rhombohedral antimony selenide (0001) in No. 166, terminated by Se over Sb, from the bulk band edges by HSE06 => ionization energy 5.23 eV; vs experimental value: Sb2Se3 (orthorhombic, Pbnm setting, Pnma): ionisation energy = 5.13 eV ((100) face, XPS valence band edge and secondary electron cut-off)
Sr6YMn0.75Sc0.25(BO3)6 in No. 2, random solid solution by HSE06 => calculated energy gap 3.02 eV
YRhGe2 (103) in No. 71, terminated by YGe2 over 2 Ge by r2SCAN => outward shift δz of outer Y atoms with respect to mid-slab -0.15 Å, outward shift δz of outer Ge atoms with respect to mid-slab -0.05 Å
BaZn2O3 (001) in No. 71, terminated by BaO over Zn, from the bulk band edges by r2SCAN => ionization energy 2.95 eV
Sr9Cu2Zn4O14 in No. 12, F atom occupying an O lattice site (F(O)), 4i site at (0.08, 0, 0.59), under the growth conditions most favorable for the defect by r2SCAN with HSE06 band edges => midgap formation energy 0.99 eV
beta-silicon nitride, complex of a Ge atom occupying a Si lattice site and a Ge atom occupying a Si lattice site (Ge(Si)–Ge(Si)) by HSE06 => metastable charge-state transition level (0/−) referenced to the VBM 5.54 eV, metastable charge-state transition level (0/−) under the CBM 0.24 eV, metastable charge-state transition level (−/2−) referenced to the VBM 3.79 eV, metastable charge-state transition level (−/2−) under the CBM 1.98 eV
MnPt (platinum manganese) in No. 123, (101) surface plane, terminated by MnPt over MnPt by r2SCAN => average surface stress (fxx + fyy)/2 (positive in tension) 2.2 N/m
CdMn2Br6 in No. 162 by r2SCAN+U+rVV10 => total magnetic moment per atom 0.00 μ_B/atom
AlAs (aluminum arsenide), complex of the Al vacancy and a C atom occupying an As lattice site (V(Al)–C(As)) by r2SCAN (remark: C_As–v_Al can rearrange into a lower defect; v_Al can rearrange into a lower defect) => E_bind (isolated defects minus complex) for C(As)^{-} + V(Al)^{0} ⇌ (C(As)–V(Al))^{-} -0.25 eV, E_bind (isolated defects minus complex) for C(As)^{-} + V(Al)^{-} ⇌ (C(As)–V(Al))^{2-} -0.49 eV, E_bind (isolated defects minus complex) for C(As)^{-} + V(Al)^{2-} ⇌ (C(As)–V(Al))^{3-} -0.73 eV
LaY7O12 in No. 15 by r2SCAN with HSE06 band edges (remark: only lower bounds) => p-type Fermi-level pinning energy relative to the valence band maximum 0.68 eV, n-type doping limit below the CBM 0.27 eV
HgZn2Se3 in No. 9, F atom occupying a Se lattice site (F(Se)), Wyckoff position 4a (0.14, 0.09, 0.4) by r2SCAN+rVV10 with HSE06 band edges => no-phonon line energy for electron trapping by the defect in charge state 0 0.79 eV, lattice reorganization energy λ (e⁻ capture, initial q = 0) 0.48 eV, mean phonon energy ħω for electron capture at q = 0 17 meV, lower bound to the Huang-Rhys S factor for electron capture at a centre in charge state 0 28.0, classical electron capture barrier ΔEb (initial charge 0) 0.05 eV
Fe1.5Cr1.5C in No. 62, random solid solution by r2SCAN => average magnitude of the local Cr spin moment (atomic spheres) 0.89 μB, average magnitude of the local Fe spin moment (atomic spheres) 2.30 μB
YbAuIn in No. 189, single aluminum impurity atom by r2SCAN (remark: it replaces In; with a chemical potential of -0.51 eV for the replaced atom) => solution enthalpy referenced to the pure solute element -0.41 eV
CoCr2Se4 in C2/m, (20-1) surface, ending in Se over Cr, from the bulk band edges by HSE06 => ionization energy 5.68 eV
BiCu3S3 in P212121, (011) surface, ending in S over Cu and S, from the bulk band edges by HSE06 => electron affinity (EA) 3.97 eV
orthorhombic MgSiN2 in Pna21, Li on Mg's site by HSE06 (remark: further charges may be stable) => charge-state transition level (0/−) referenced to the VBM 0.72 eV, charge-state transition level (0/−) under the CBM 4.81 eV